{"compound": "triclinic TaSbO4", "space_group": "P-1", "experiment": "TaSbO4 (Pnna): volume 13.37 Å³/atom (diffraction)", "method": "r2SCAN meta-GGA", "V/N [Å³/atom]": 13.7}
{"compound": "monoclinic CsAs2F7", "space_group": "C2", "method": "r2SCAN meta-GGA", "V/N [Å³/atom]": 19.8}
{"compound": "Cs2KNaTe2", "space_group": "Cmcm", "method": "r2SCAN meta-GGA", "V/N [Å³/atom]": 47.4}
{"compound": "orthorhombic SrZnSb2", "space_group": "Pnma", "experiment": "volume 28.08 Å³/atom (diffraction)", "method": "r2SCAN+rVV10", "V/N [Å³/atom]": 27.6}
{"compound": "tetragonal RbPo2", "space_group": "I4/mmm", "method": "r2SCAN+rVV10", "V/N [Å³/atom]": 43.9}
{"compound": "YNi5H", "space_group": "P3m1", "method": "r2SCAN meta-GGA", "V/N [Å³/atom]": 12.0}
{"compound": "orthorhombic PbBiO2I", "space_group": "Cmcm", "method": "r2SCAN meta-GGA", "V/N [Å³/atom]": 22.9}
{"compound": "Nb3Sb", "space_group": "Pm-3n", "system": "no spin", "experiment": "Nb3Sb (Pm-3n): volume 18.24 Å³/atom (diffraction)", "method": "r2SCAN meta-GGA", "V/N [Å³/atom]": 18.4}